DFT results

PBEsol run on Si6Ge5C [P1] finished: formation energy from the elements = 0.12 eV/atom
HSE06@PBE run on Al2AsSb [P3m1], (11-20) surface plane, 8.4 Å film finished: calculated band gap = 1.86 eV
SevenNet-l3i5 (machine-learned potential) run on TiAl3O6 [R3] finished: formation energy from the elements = -2.91 eV/atom
PBE run on InSb, (110) surface plane, 9.2 Å film finished: calculated band gap = 0.74 eV [observed: bulk InSb (zincblende, F-43m): band gap 0.17 eV (300 K)]
PET-OMat-S (machine-learned potential) run on Cd12Se9TeS2 [Cm] finished: B0 = 45 GPa
PBEsol run on In2Ga2As3Sb [R3m] finished: cell length a = 4.238 angstrom, lattice constant c = 41.55 angstrom, theoretical density = 5.516 g/cm^3, ⟨dNN⟩ = 2.535 angstrom, shortest interatomic distance d_min = 2.453 angstrom
PBEsol run on InGa2P3 [Cm], Ge substituting for P (next to 3 Ga and 1 In), under -3.6% of biaxial strain in the (11-20) plane ({110} on the underlying cubic axes), 1 in 12 (remark: doubtful: it includes the strain energy of another functional's geometry) finished: substitution energy = 1.43 eV
r2SCAN run on GeSb2Se4 [R-3m], (11-20) surface plane, 5.8 Å film finished: WF = 5.26 eV
PET-OMat-S (machine-learned potential) run on BaFe2PAs [I4mm], (100) surface plane, 5.8 Å film finished: surface energy σ = 1.12 J/m2
PBE0 run on CaAgPO4 [Cmcm] finished: calculated largest Eg near the Fermi energy = 4.503 eV, calculated ε(lowest unoccupied) − ε(highest occupied) = 4.503 eV
LDA run on LuScAlN3 [Imm2], (010) surface plane, 4.5 Å film finished: surface energy σ = 1.13 J/m2
PBE+D3(BJ) run on In3GaTe2Se2 [Cm], two-dimensional crystal, 2 layers (remark: doubtful) finished: ionization potential = 5.29 eV
PBEsol run on Bi4P2Te5Se [P3m1], neutral Bi-site vacancy (site 2 of 4), 36-atom cell finished: mean radial displacement of the defect's first coordination shell (positive outward) = 0.029 angstrom, maximum atomic displacement in the host lattice = 0.184 angstrom
PBE run on rock-salt AlN, (001) surface plane, 22.2 Å film finished: ionization potential = 4.65 eV [observed: AlN (P63mc): ionisation energy 9.5 eV (air-exposed epitaxial film, unchanged after sputter and anneal, synchrotron ARUPS)]
PBE run on HfTiGe2Si2 [F222] finished: DOS within ~0.2 eV of EF = 0.349 states/eV per atom
PBE run on YLuTaNbO8 [P2] finished: formation energy from the elements = -3.22 eV/atom
PBE run on TiNbN2 [I4_1/amd], (001) surface plane, 4.3 Å film finished: DOS within ~0.2 eV of EF = 0.589 states/eV per atom
PBEsol run on Pt, (110) surface plane, 9.7 Å film finished: surface energy σ = 2.26 J/m2 [observed: Pt (Fm-3m): mean surface energy 2.28 J/m² (solid at melting point)]
PBE run on Na2Li4MnCl8 [I4/mmm] finished: formation energy from the elements = -1.68 eV/atom
PET-MAD-S 1.6 (machine-learned potential) run on R8 Ge [R-3] finished: volume per atom = 20.9 A^3/atom [observed: Ge (Fd-3m): volume 22.64 Å³/atom (298 K, diffraction)]
PET-OMat-S (machine-learned potential) run on PdNiSi2 [P2_1] finished: isotropic shear modulus μ (Hill approximation) = 22.04 GPa, Young's modulus (Voigt–Reuss–Hill average) = 63.16 GPa, polycrystalline Poisson's ratio ν (Hill average) = 0.433, polycrystalline P-wave velocity = 5.135 km s⁻¹, S-wave velocity of the polycrystalline material = 1.768 km s⁻¹, Debye temperature from elastic constants = 254.3 K
PBE run on MoSe2, sheet finished: calculated band gap = 1.45 eV
PBE run on B2Te5 [I4/m], (100) surface plane, 8.0 Å film finished: EA = 4.04 eV
PET-OMAD-S (machine-learned potential) run on MgPb2 [P-6m2], (11-20) surface, 6.9 Å film finished: surface energy σ = 0.42 J/m2